* LaBiCu2O4 (P-3m1), lattice fixed to that of LaYCu2O4: r²SCAN single-crystal elastic constant C13 117.6 GPa, single-crystal elastic constant C33 241.7 GPa, single-crystal elastic constant C44 1.16 GPa, Poisson's ratio (Hill) 0.451
* Pb3S2Se (C2/c): PET-OMAD-S (machine-learned potential) bulk modulus 51 GPa
* CaYB2S6 (R-3), 0.5 GPa: r²SCAN N(E) within ~0.2 eV of E_F 0.701 states/eV per atom
* C28H14O6 (P21/c): r²SCAN electron band mass 2.67 mₑ
* indium phosphide (P63/mmc): r²SCAN D_calc 5.739 g/cm³, average nearest-neighbor distance ⟨d_NN⟩ 2.764 Å, a-axis length 3.853 Å, c 6.562 Å, average P-site bond length (6 nearest neighbors) 2.764 Å [experiment: InP (F-43m): density 4.78 g/cm³ (single crystal, 298 K)]
* Ta5Mn (Cmmm), -4.5% biaxial strain in the (001) plane: optB88-vdW N(E) within ~0.2 eV of E_F 0.996 states/eV per atom
* BaSr2ZnTe4 (P2/m): MS-PBEl theoretical min. direct gap 0.775 eV
* AgCo5Al6 (Cmmm): SevenNet-l3i5 (machine-learned potential) G_VRH 59.50 GPa, E_VRH 159.2 GPa, Poisson's ratio (Hill) 0.338, longitudinal sound velocity v_l (polycrystalline) 6.202 km/s, polycrystalline transverse sound velocity 3.069 km/s, Debye characteristic temperature from elastic data 443.5 K
* MoAu5 (Cmmm): PBEsol (remark: not the ground state) average volume per atom 17 Å³/atom
* Ta4MoSe10 (Cm): HSE06+D3(BJ) (remark: doubtful) theoretical band-gap energy 0.2 eV
* LaSO (Cmce): B3PW91 theoretical band-gap energy 3.0 eV [experiment: optical gap 2.56 eV (the onset of absorption within the sulphur pairs, at an unstated temperature, by diffuse reflectance, on a powder)]
* InGaP2 (P3m1), under biaxial strain of -1.5% in the (0001) plane: GFN1-xTB (tight binding) energy relative to the unstrained structure 4.945 meV/atom, ⟨σ_∥⟩ (tension positive) -2.215 GPa
* InPSTe2 (Imm2), at 1 GPa: r²SCAN largest S–ligand distance in the first coordination shell 2.913 Å, volumetric change -5.179 %
* Zn3S2Se (P63mc), 6 GPa: PBEsol (remark: without LO-TO splitting) top zone-centre optical mode 368 cm-1
* C2H8Cl2N4S2Zn (P-1): MACE-MPA-0+D3(BJ) (machine-learned potential) min. optical phonon freq. at Γ (imag. as negative) 34.25 cm-1
* Ag2CuAu9 (C2/m), under biaxial strain of -0.75% in the (100) plane: r²SCAN a-axis length 14.16 Å, lattice constant b 5.771 Å, c 4.971 Å, D_calc 16.77 g/cm³, average nearest-neighbor distance ⟨d_NN⟩ 2.838 Å, d_min(Ag–first shell) 2.876 Å
* ZrTiSi (P4/nmm): r²SCAN formation energy per atom -0.5 eV/atom
* Co10NiPtAl4 (Imm2), uniaxial strain ∥ [100]: -4.5%, transverse dimensions constant: r²SCAN (remark: doubtful: the cells may be in different spin or electronic states, so their differences needn't come from the stated change) N(E) within ~0.4 eV of E_F 0.869 states/eV per atom, spin polarization ratio near the Fermi energy -68.60 %, maximum site-projected spin moment 1.601 μB
* BaRhO6I (P312): LDA electron band mass 1.17 mₑ
* simple cubic barium bismuthate, 3 GPa: HSE06 (remark: doubtful: the cells may differ in a second way, such as a distortion that only some of them made, so their differences needn't come from the stated change) N(E) within ~0.4 eV of E_F 0.111 states/eV per atom
* HfZrMo4O16 (C2), at 20 GPa: r²SCAN largest Hf–ligand distance in the first coordination shell 2.149 Å, volumetric change -13.91 %
* Ba2ScBiN6 (P4/mmm), +1.6% [110] uniaxial strain: PBEsol average volume per atom 16 Å³/atom
* Cu3AgTiTe4 (I222), under biaxial strain of -2.4% in the (001) plane: r²SCAN largest Ti–ligand distance in the first coordination shell 3.043 Å, relative change in the (001) interplanar spacing 2.550 %
* TiMnO4 (P21/c): TPSS net spin moment 0.0 Bohr magnetons per atom
* Cs3TeO4F (I4/mcm): SevenNet-0 (machine-learned potential) formation energy per atom -1.7 eV/atom
* CrFe4Rh (F-43m): PBEsol (remark: doubtful) a-axis length 6.509 Å, D_calc 9.111 g/cm³, average nearest-neighbor distance ⟨d_NN⟩ 2.430 Å, d_min(Cr–first shell) 2.699 Å, largest Cr–ligand distance in the first coordination shell 2.819 Å
* Fe2Li6CuAg (Cm): PBEsol N(E) within ~0.2 eV of E_F 0.492 states/eV per atom, spin polarization ratio near the Fermi energy -6.10 %, maximum site-projected spin moment 2.313 μB
* PbSbAsO6 (P312): PBEsol Debye characteristic temperature from elastic data 381.0 K
* W6AgSe8 (R-3): PET-OMat-S (machine-learned potential) average volume per atom 21 Å³/atom
* Ti2FeNi9 (P4/mmm): PBEsol min. optical phonon freq. at Γ (imag. as negative) 117.7 cm-1
* potassium pentaselenide (C2/m): PBEsol theoretical min. direct gap 0.816 eV
* SmFe2C2 (I4/mmm), under biaxial strain of +3% in the (100) plane: PBEsol net spin moment 1.1 Bohr magnetons per atom